DFT results

Calculations on Ge2ON2 [Cmc21] with r2SCAN meta-GGA yield a V/N of 13.1 Å^3/atom. In the lab, it shows a volume of 13.68 Å³/atom (diffraction). Calculations on GaAl14Ge [Amm2] with r2SCAN meta-GGA yield a modulus of rigidity of 27.7 GPa, a Young's modulus E of 75.0 GPa, a Poisson ratio of 0.36, a D_calc of 3.34 g/cm^3, a bulk modulus of 86.5 GPa and a universal anisotropy factor A_U of 0.23. With r2SCAN+U, we obtain for CeFe3(BO3)4 [R32] a total magnetic moment per atom of 0.00 Bohr magnetons per atom. With r2SCAN + spin-orbit coupling, we obtain for lead iodide [P6_3mc] a valence-band spin splitting of 0.00 meV and a conduction-band spin splitting of 0.00 meV.